PET-OMAD-S (machine-learned potential) run on Si₃CSn₂ (Imm2, #44), (100) in-plane biaxial strain of -0.75% (remark: without LO-TO splitting) finished: ω_max(Γ) = 543 cm-1
DFT (LDA) run on rock-salt SnTe (Fm-3m), -1.5% uniaxial strain along [001] (remark: without LO-TO splitting) finished: ω_max(Γ) = 51 cm-1 [observed: unstrained SnTe (rock salt, Fm-3m): zone-centre TO phonon 3.2 meV, or 25.8 cm⁻¹ (4 K)]
DFT (r2SCAN) run on Pb6Bi3IBr2 (C2/m) (remark: without LO-TO splitting) finished: ω_max(Γ) = 98 cm-1
MACE-MPA-0+D3(BJ) (machine-learned potential) run on BiNbO₄ (Cmc2₁, #36) (remark: without LO-TO splitting) finished: ω_max(Γ) = 826 cm-1 [observed: BiNbO4 (Pnna): highest zone-centre phonon 894 cm⁻¹ (powder, Raman scattering at room temperature)]
hybrid DFT (HSE06) run on Nb3B4 (Immm) (remark: without LO-TO splitting) finished: ω_max(Γ) = 767 cm-1
PBEsol+D3(BJ)-ATM run on NaBaIrH₆ (F4̄3m, #216) (remark: without LO-TO splitting) finished: ω_max(Γ) = 2017 cm-1
DFT-PBEsol run on KMnSe2 (I-4m2), on the lattice of KMnTe2 (remark: without LO-TO splitting) finished: ω_max(Γ) = 199 cm-1
DFT-PBEsol run on CaYAgGa (F4̄3m, #216) (remark: without LO-TO splitting) finished: ω_max(Γ) = 196 cm-1
DFT-PBEsol run on Al₂B₄N₃P₃ (C222, #21) (remark: without LO-TO splitting) finished: ω_max(Γ) = 895 cm-1
DFT (r2SCAN) run on Cs₂KInI₄ (P2/m, #10) (remark: without LO-TO splitting) finished: ω_max(Γ) = 103 cm-1
DFT-PBEsol run on LiSc₂TaO₆ (R3, #146), (0001) in-plane biaxial strain of +0.75% (remark: without LO-TO splitting) finished: ω_max(Γ) = 728 cm-1
hybrid DFT (HSE06) run on LaYCuZn (F-43m), on the lattice of LaYAgZn (remark: without LO-TO splitting) finished: ω_max(Γ) = 123 cm-1